CCSD(T)//ωB97X-D3(BJ) run on removal of one fluorine atom from an isolated SiF3(OSiH3) molecule to leave SiF2(OSiH3) (remark: not checked against measurements) finished: BDE(0 K) = 7.11 eV
r²SCAN+rVV10 run on pristine Cu(111), H2O adsorbed on a full inhibitor layer of pyrrole (bound by pyrrole → C4H4N* + ½ H2; 4.0 per nm²), 1.48 nm² cell (remark: this method missed its lab check on layers' densities and losses; includes a rearrangement of the surface) finished: adsorption energy for molecular (undissociated) adsorption, negative if favourable = -0.51 eV
optB88-vdW//rev-vdW-DF2 run on Al(CH3CH(CH2)CH3)2(iPr-amd) adsorbed on Al-terminated θ-CuAl2(001), iPr-amd: N,N'-diisopropylacetamidinate (remark: the same calculation in rev-vdW-DF2 missed its lab check on binding energies) finished: harmonic free energy of adsorption at 10 Pa and 200 °C = 0.15 eV, harmonic free energy of adsorption at 10 Pa and 300 °C = 0.45 eV, harmonic free energy of adsorption at 10 Pa and 400 °C = 0.75 eV
RPBE//rev-vdW-DF2 run on dissociation of MoO2Cl2* into MoOCl2* and O* on the Si-terminated (112) surface of tetragonal MoSi2 precovered with 7.3 O atoms/nm², 1.24 nm² cell (remark: the layer has a lower arrangement that the search missed; the surface itself rearranges; may include a further rebuilding of the surface; only an estimate, as no saddle converged; the clean surface's value is doubtful) finished: transition-state destabilisation relative to the clean surface, both energies referenced to the gas (positive = less stable) = -0.35 eV
DFT (PBEsol) run on L12 ScPd3 (space group Pm-3m) finished: unit-cell edge length a = 3.942 Å [expt.: a = 3.958 Å (diffraction)]
r2SCAN meta-GGA run on amorphous mixed oxide of indium, gallium and zinc in the atomic proportions 5:1:6, Zn atom (bonded to 5 O; 3.98 Å from the defect) at an O vacancy (charge +2; the missing O was bonded to 2 In and 2 Zn; nearest metals Zn at 2.3 Å, In at 2.4 Å, Zn at 2.5 Å, In at 2.6 Å and Zn at 3.0 Å) (remark: such values missed their lab check; a learned potential made the glass) finished: ⁶⁷Zn quadrupolar coupling constant C_Q = -17.3 MHz, asymmetry parameter η of the electric field gradient tensor = 0.29
DD-PBE0 run on O-vacancy defect in a-In-Ga-Zn-O of metal composition In:Ga:Zn = 4:1:1 (atomic), mean over sites (remark: a learned potential made the glass; may be too deep; leaves out levels buried in the valence band, so may be too shallow; some of its traps are shallow in r2SCAN, and may ionise in a larger cell) finished: filled KS defect level vs. CBM, q = 0 = -1.68 eV
detailed balance with unit sticking on r²SCAN+rVV10//rev-vdW-DF2 run on CH3I/Ti5Si3(0001) with mixed Si/Ti termination (remark: the same calculation in rev-vdW-DF2 missed its lab check on binding energies; run without spin, with rev-vdW-DF2's change with spin added; the program warned about an electronic state; some starts fell apart, so it may be short-lived) finished: log10 of the desorption rate constant in s⁻¹ at 200 °C = 1.8, log10 of the desorption rate constant in s⁻¹ at 300 °C = 4.0, log10 of the desorption rate constant in s⁻¹ at 400 °C = 5.5